rutile HfO2 in P42/mnm, +1% uniaxial strain along [110] by CHGNet 0.3.0 (machine-learned potential) => V/N 12.8 Å^3/atom [experiment: unstrained HfO2 (P21/c): volume = 11.53 Å³/atom (diffraction)]
Cu6SnGa in Pmm2 by GGA-PBEsol => V/N 13.0 Å^3/atom
MgZn2O3 in P-3m1 by SevenNet-0+D3(BJ) (machine-learned potential) => V/N 9.7 Å^3/atom
CdCu3SnSiO8 in R3m, -3% (0001) biaxial strain by GGA-PBEsol => V/N 11.0 Å^3/atom
PbSn4S5 in I4/mmm, -1.5% (001) biaxial strain by r²SCAN => V/N 24.2 Å^3/atom
K5NaS3 in P-62m by LDA => V/N 29.8 Å^3/atom
TaTiS2Se2 in P3m1 by PBE+D3(BJ) => V/N 19.9 Å^3/atom
CsPdIn in F-43m, pressurized to 1.5 GPa by MS2 => V/N 31.4 Å^3/atom
AuNiPdSn in P3m1 by GGA-PBEsol => V/N 16.5 Å^3/atom
CuAlCr4S8 in F-43m, +2% uniaxial deformation along [111] by SevenNet-0 (machine-learned potential) => V/N 17.8 Å^3/atom
HfZr3O8 in Pmm2, +0.8% biaxial strain in the (100) plane by GGA-PBEsol => V/N 11.1 Å^3/atom
Pb2TiSnO6 in Pmm2 by GGA-PBE => V/N 13.8 Å^3/atom
TiMoS2Se2 in P3m1 by PBE+D3(BJ) => V/N 19.0 Å^3/atom
AgCu5Sn2 in Pm, +2.4% uniaxial deformation along [001] by GGA-PBE => V/N 15.6 Å^3/atom
YScIn2Al2N6 in P3m1, +1% uniaxial deformation along [0001] by PET-OMAD-S+D3(BJ) (machine-learned potential) => V/N 11.0 Å^3/atom
ordered MoS0.25Se0.25Te1.5 in Pm, +1% uniaxial deformation along [010] by MACE-MPA-0+D3(BJ) (machine-learned potential) => V/N 23.3 Å^3/atom
ordered Zr0.5Ti0.5SnS4 in P2/m by PBE+D3(BJ) => V/N 21.4 Å^3/atom
ordered K0.5Li0.5O in P63/mmc by GGA-PBEsol => V/N 13.2 Å^3/atom
Ag10Cu2Sn3Sb in Pm, -1.6% uniaxial deformation along [010] by MACE-MPA-0 (machine-learned potential) => V/N 18.7 Å^3/atom
SnO2 in P42/nmc by GGA-PBE (remark: doubtful) => V/N 11.9 Å^3/atom [experiment: SnO2 (P42/mnm): volume = 11.92 Å³/atom (diffraction)]
BaW6O18 in P6mm, -3% (0001) biaxial strain by GGA-PBEsol => V/N 13.7 Å^3/atom
ordered Ga0.5Al0.5P in P-4m2 by GGA-PBEsol => V/N 20.3 Å^3/atom
Co3NiIn2 in Amm2 by PET-OMat-S (machine-learned potential) (remark: doubtful: it relaxed to a cell whose proportions differ from the given one's by over 8%) => V/N 14.1 Å^3/atom
CuAl2 in I4/mmm by MACE-MPA-0 (machine-learned potential) => V/N 14.6 Å^3/atom [experiment: CuAl2 (I4/mcm): volume = 14.96 Å³/atom (diffraction)]
VWSi4 in C2/m by GGA-PBEsol => V/N 12.9 Å^3/atom
SrPbRu2O6 in I-42m by GGA-PBE => V/N 12.5 Å^3/atom
CaGa4O7 in C2/c by GGA-PBE => V/N 14.0 Å^3/atom [experiment: volume = 13.36 Å³/atom (diffraction)]
ordered MgSi0.5Ge0.5O3 in R3, +1.5% (0001) biaxial strain by rigid-ion Morse (force field) => V/N 9.8 Å^3/atom
TaCr3VN5 in Cm, +3.6% uniaxial deformation along [010] by GGA-PBEsol => V/N 8.8 Å^3/atom
Co4Pt2TiNiAl8 in Imm2 by r²SCAN => V/N 12.9 Å^3/atom
PdTe2 in P-3m1, pressurized to 3 GPa by r²SCAN => V/N 23.8 Å^3/atom [experiment: PdTe2 (P-3m1) at ambient pressure: volume = 23.90 Å³/atom (113 K, diffraction)]
6H-SiC in P63mc, -0.8% (0001) biaxial strain by GFN1-xTB (tight binding) => V/N 11.1 Å^3/atom [experiment: unstrained SiC (6-layer polytype, P63mc): volume = 10.36 Å³/atom (diffraction)]